Simulation summary

PBE0 run on B2NP (R3m) finished: computed lowest direct band-gap energy E_dir = 3.013 eV
PBE run on Li2AgHF2 (P-3m1), -2.25% (0001) biaxial strain, out-of-plane dimension fixed (remark: doubtful: the gap is so narrow that the bands may be crossed or inverted) finished: computed lowest direct band-gap energy E_dir = 2.382 eV
HSE06 run on HfGeSiO6 (P2) finished: computed lowest direct band-gap energy E_dir = 6.364 eV
GW (G0W0@PBEsol) run on SnSSe (P-3m1) finished: computed lowest direct band-gap energy E_dir = 1.660 eV
PBEsol0 run on YSc2N3 (P-3m1), +2% axial strain in the [0001] direction (remark: doubtful: the step to a band edge, which was taken from another method's bands, may not hold here) finished: computed lowest direct band-gap energy E_dir = 2.418 eV
LDA (VWN) run on ScInN2 (Pm), +3% axial strain in the [100] direction finished: computed lowest direct band-gap energy E_dir = 1.428 eV
HSE06@PBE run on Ta2O5 (Cmmm), ε_biax = +1.5% in the (001) plane finished: computed lowest direct band-gap energy E_dir = 4.538 eV; vs measured: unstrained Ta2O5 (Amm2): band gap = 4.0 eV (powder, diffuse reflectance)
HSE06 run on Sc2SeTe2, 2D slab, +2.4% in-plane uniaxial strain perpendicular to the shortest lattice vector, other dimensions fixed finished: computed lowest direct band-gap energy E_dir = 1.902 eV